Computed values

Compound & Symmetry & System & experimental value & Theory & Remark & Result \\
\hline
Ti$_2$N$_2$O & Cmc2$_1$, orthorhombic & +2.4% shear deformation between [100] and [001] & - & GGA-PBE & doubtful & hole mass (harmonic mean over directions) 1.844 m_e \\
SrScIr$_4$ & F-43m, cubic & - & - & SevenNet-l3i5 (machine-learned potential) & - & shear modulus (Hill average) 45.36 GPa; Young's modulus (Hill average) 126.0 GPa; elastic constant C11 225.2 GPa; elastic constant C12 170.7 GPa; elastic constant C44 63.85 GPa \\
SnZnSSe & - & two-dimensional structure & - & GGA-PBEsol & - & calculated band gap 0.17 eV \\
Ta$_2$Nb$_2$VMoN$_6$ & P-6, hexagonal & uniaxial strain ε = +1% along [0001] & - & GGA-PBEsol & - & volume 10.8 Å³ per atom \\
Sn$_3$Si$_4$Ge$_7$ & R3m, rhombohedral & - & - & PET-MAD-S 1.6 (machine-learned potential) & - & elastic constant C44 31.02 GPa; Poisson's ratio (Hill average) 0.267; Vickers hardness (empirical estimate) 5.342 GPa; longitudinal speed of sound in a polycrystal 4.844 km/s; transverse speed of sound in a polycrystal 2.733 km/s; elastic Debye temperature 311.8 K \\
CaZn$_2$Sb$_2$ & P-3m1, trigonal & - & - & GGA-PBEsol & - & formation energy -0.43 eV per atom \\
LaTiSc$_2$O$_6$ & R32, rhombohedral & - & - & MACE-MPA-0 (machine-learned potential) & - & volume 12.6 Å³ per atom \\
In & Im-3m & - & In (I4/mmm): volume 26.14 Å³/atom (diffraction) & RPBE & - & volume 28.4 Å³ per atom \\
Mn$_5$Fe$_5$B$_4$Si$_2$ & Cm, monoclinic & -1% equibiaxial strain in (001) & - & GGA-PBEsol & - & density of states within about 0.4 eV of the Fermi level 0.860 states/eV per atom; spin polarisation near the Fermi level -5.03 %; largest spin moment on one atom 1.794 μB; energy relative to the unstrained cell 2.567 meV/atom; mean in-plane stress, positive in tension -4.087 GPa \\
YInAlN$_3$ & P3m1, trigonal & -1% equibiaxial strain in (0001) & - & GGA-PBEsol & - & strain normal to the (0001) plane 0.516 % \\
Li$_3$Ag & Fm-3m, cubic & - & - & PBE+D3(BJ) & - & density of states within about 0.2 eV of the Fermi level 0.356 states/eV per atom; mean Fermi velocity 7.764 10⁵ m/s; shear modulus (Hill average) 9.59 GPa; Young's modulus (Hill average) 26.13 GPa; energy relative to the P63/mmc structure -8.07 meV/atom; Poisson's ratio (Hill average) 0.362 \\
Ir2CoNi5Si8 & Pm & +4.5% biaxial strain in the (001) plane, other dimensions held & - & r²SCAN & - & density of states within about 0.4 eV of the Fermi level 0.328 states/eV per atom \\
Ge$_3$Si & R3m, rhombohedral & - & - & GFN1-xTB (tight binding) & - & lowest optical phonon at the zone centre (negative if imaginary) 56.98 cm⁻¹ \\
Si$_4$GeC$_3$ & Cm, monoclinic & +1.5% [010] uniaxial strain, lateral dimensions fixed & - & GGA-PBE & doubtful & energy relative to the unstrained cell 2.025 meV/atom \\
SnGe2SiO8 & Imm2 & +1.5% biaxial strain in the (100) plane & - & GGA-PBEsol & - & lattice constant a 6.229 Å; lattice constant b 6.466 Å; lattice constant c 5.942 Å; density 5.828 g/cm³; mean distance to the nearest neighbour 1.863 Å; shortest distance from Si to its first shell of neighbours 1.816 Å \\
Sc$_2$Ge$_2$Te$_5$ & P-3m1, trigonal & - & - & rev-vdW-DF2 & - & mean electron effective mass 0.49 electron masses \\